Calculated properties

## WSTe [#156], in the HfSTe lattice
LDA (VWN) results
average Fermi velocity: 1.483 10⁵ m/s

## WPtSe4 [#10]
r2SCAN+rVV10 results
remark: doubtful: it includes the strain energy of another functional's geometry
E_f: -0.25 eV per atom

## cubic PbHfO3 [Pm-3m]
DFT (PBEsol) results
calculated bandgap: 2.30 eV
experiment: PbHfO3 (perovskite, Pbam): band gap 3.4 eV (optical measurement)

## NbWO4 [Pmn21], +1.5% shear strain between [100] and [001]
DFT (PBE) results
electronic DOS in a window of about ±0.4 eV centered on the Fermi energy: 0.416 states/eV per atom

## PbSnO2Se [P4/mmm]
PET-OMat-S (machine-learned potential) results
bulk modulus K: 85 GPa

## alpha-MgCl2 [R-3m], at 1 GPa
PBE+D3(BJ) results
remark: without LO-TO splitting
maximum zone-center phonon frequency (no LO-TO splitting): 352 cm^-1

## TaLi2SbO6 [#148]
RPBE results
calculated minimum direct energy gap: 3.349 eV

## Pb2SbVO6 [#38], +2.25% biaxial strain parallel to (100)
DFT (PBE) results
remark: doubtful
cell length c: 8.307 Å